Simulation summary

At the DD-RSH-CAM level, Al5P4Sb (I-4) shows a computed widest gap near the Fermi level of 2.200 eV and a computed gap between filled and empty levels of 2.200 eV.
At the hybrid DFT (HSE06) level, a neutral native Ga interstitial in F<sub>6</sub>GaNb (P312, no. 149) (24 atoms/cell) shows a computed widest gap near the Fermi level of 2.595 eV, a computed gap between filled and empty levels of 0.000 eV and a net spin moment of the cell of 1 μB.
According to hybrid DFT (HSE06), an In substitutional on Sn in CdSnO<sub>3</sub> (cadmium metastannate) (P2<sub>1</sub>/m, no. 11) (1-in-6 replacement) has a computed widest gap near the Fermi level of 1.798 eV, a computed gap between filled and empty levels of 0.451 eV, a net spin moment of the cell of 1 μB and a largest spin moment on one atom of 0.280 μB. In the lab, undoped CdSnO3 (Pnma) shows a band gap of 3.0 eV (powder).
At the DD-PBE0 level, Pt substituting for Si in cubic CaSiO3 perovskite (Pm-3m) (1 in 8) shows a computed widest gap near the Fermi level of 5.195 eV and a computed gap between filled and empty levels of 5.195 eV.
At the r2SCAN-L level, neutral interstitial H in CaLiN (P4<sub>2</sub>/mmc, no. 131) (24 atoms/cell) shows a computed widest gap near the Fermi level of 1.047 eV and a computed gap between filled and empty levels of 0.000 eV.
According to TASK, a Zr substitutional on Pt in pyrite-type platinum pernitride (1-in-8 replacement) has a computed widest gap near the Fermi level of 0.715 eV and a computed gap between filled and empty levels of 0.715 eV.
According to hybrid DFT (HSE06), LiCaGaN2 (P21/c) has a computed widest gap near the Fermi level of 3.517 eV and a computed gap between filled and empty levels of 3.517 eV.
According to DFT (PBEsol), a Cd substitutional on Mg in double perovskite GeLa<sub>2</sub>MgO<sub>6</sub> (1-in-4 replacement) has a computed widest gap near the Fermi level of 4.011 eV and a computed gap between filled and empty levels of 4.011 eV.
At the DFT (LDA) level, a Ge substitutional on Ga (next to 1 Ga and 3 Se) in ordered In<sub>0.25</sub>Ga<sub>0.75</sub>Se<sub>0.5</sub>S<sub>0.5</sub> (P-3m1, no. 164) (1-in-18 replacement) (remark: doubtful) shows a computed widest gap near the Fermi level of 0.474 eV.
At the HISS level, AlBeLa<sub>3</sub>S<sub>7</sub> (P6<sub>3</sub>, no. 173) shows a computed widest gap near the Fermi level of 3.445 eV and a computed gap between filled and empty levels of 3.445 eV.
At the r2SCAN+D4 level, InLaOSe<sub>2</sub> (Aem2, no. 39) shows a computed widest gap near the Fermi level of 1.308 eV and a computed gap between filled and empty levels of 1.308 eV.
At the hybrid DFT (HSE06) level, PbO (lead monoxide) (I4/m, no. 87) shows a computed widest gap near the Fermi level of 2.091 eV and a computed gap between filled and empty levels of 2.091 eV. In the lab, PbO (P4/nmm) shows a band gap of 1.94 eV (300 K, optical absorption).
According to HISS, O<sub>6</sub>RhSr<sub>3</sub>Y (R-3c, no. 167) has a computed widest gap near the Fermi level of 5.127 eV and a computed gap between filled and empty levels of 5.127 eV.
According to r2SCAN+D3(BJ), Bi substituting for Ge in α-quartz GeO2 (P3121) (1 in 9) has a computed widest gap near the Fermi level of 2.217 eV and a computed gap between filled and empty levels of 0.531 eV. When undoped GeO2 (hexagonal, quartz type, P3121) is measured, the band gap is 6.6 eV.
At the hybrid DFT (HSE06) level, a P substitutional on S in Pb<sub>4</sub>SSe<sub>4</sub>Sn (R3m, no. 160) (1-in-4 replacement) shows a computed widest gap near the Fermi level of 0.311 eV and a computed gap between filled and empty levels of 0.000 eV.
At the r2SCAN0 level, K<sub>2</sub>NaO<sub>9</sub>Ta<sub>3</sub> (P-3m1, no. 164) shows a computed widest gap near the Fermi level of 4.701 eV and a computed gap between filled and empty levels of 4.701 eV.
At the MS2 level, I<sub>6</sub>InNa<sub>2</sub>Y (R3, no. 146) shows a computed widest gap near the Fermi level of 2.825 eV and a computed gap between filled and empty levels of 2.825 eV.
At the hybrid DFT (HSE06) level, a Pt substitutional on Zn in chalcopyrite-type zinc silicon phosphide (1-in-8 replacement) (remark: doubtful) shows a computed widest gap near the Fermi level of 1.178 eV. Measurements on undoped ZnSiP2 (I-42d) find a band gap of 2.2 eV (approximate value).
At the hybrid DFT (HSE06) level, a neutral P-on-N antisite (site 3 of 4) in CaP2N4 (Cc) (28-atom cell) shows a computed widest gap near the Fermi level of 4.200 eV and a computed gap between filled and empty levels of 4.200 eV.
According to hybrid DFT (HSE06), neutral P on the Ga site (site 3 of 7) in ordered Ga<sub>0.875</sub>Al<sub>0.125</sub>P<sub>0.875</sub>As<sub>0.125</sub> (Cm, no. 8) (32 atoms/cell) has a computed widest gap near the Fermi level of 0.376 eV and a computed gap between filled and empty levels of 0.000 eV.
At the HSE12s level, a Li substitutional on Te in β-tellurium trioxide (1-in-8 replacement) (remark: doubtful) shows a computed widest gap near the Fermi level of 1.824 eV. As measured, undoped TeO3 (VF3-type rhombohedral (phase I, beta-TeO3), R-3c) has a band gap of 3.25 eV (powder).
According to hybrid DFT (HSE06), Cu substituting for In in InSiTe3 (P-31m) (1 in 6) has a computed widest gap near the Fermi level of 0.549 eV and a computed gap between filled and empty levels of 0.000 eV.
According to LC-ωPBE, a neutral Ge-on-Sn antisite in GeSiCSn (I212121) (32-atom cell) has a computed widest gap near the Fermi level of 5.388 eV and a computed gap between filled and empty levels of 5.388 eV.
According to hybrid DFT (HSE06), Bi<sub>2</sub>Ga<sub>14</sub>Se<sub>7</sub>Te<sub>12</sub> (P1, no. 1) (near configuration) has a computed widest gap near the Fermi level of 0.565 eV and a computed gap between filled and empty levels of 0.358 eV.